1. AlKSi3O8 (space group C2, No. 5): r2SCAN0 cell volume per atom 13.9 Å³ per atom
2. SrIBr (space group Pnma): r²SCAN cell volume per atom 33.9 Å³ per atom
3. RhLi2B (space group P6_3/mmc, No. 194): r²SCAN cell volume per atom 13.8 Å³ per atom
4. Cs2LiMnC6N6 (space group Fm-3m, No. 225): r²SCAN cell volume per atom 18.7 Å³ per atom; vs experiment: volume 18.96 Å³/atom (diffraction)
5. Pb4AuCs3 (space group P-4m2, No. 115): r2SCAN+rVV10 cell volume per atom 44.5 Å³ per atom
6. CsRhAuAs (space group P4/nmm): GGA-PBE cell volume per atom 27.3 Å³ per atom
7. NiTaB2 (space group Pnma, No. 62): r²SCAN cell volume per atom 9.5 Å³ per atom; vs experiment: volume 9.58 Å³/atom (diffraction)
8. V3In (space group P63/mmc): GGA-PBE cell volume per atom 15.8 Å³ per atom
9. Be6Ir7U4 (space group Im-3m, No. 229), no spin: r²SCAN cell volume per atom 14.8 Å³ per atom
10. Mg(ClO4)2·2H2O (space group P-1): HSE06+D3 cell volume per atom 11.2 Å³ per atom
11. beta-Cu4BaS3: r²SCAN cell volume per atom 17.9 Å³ per atom; vs experiment: volume 18.24 Å³/atom (diffraction)
12. V2Cr3Mg3S8 (space group C2, No. 5): r²SCAN cell volume per atom 16.9 Å³ per atom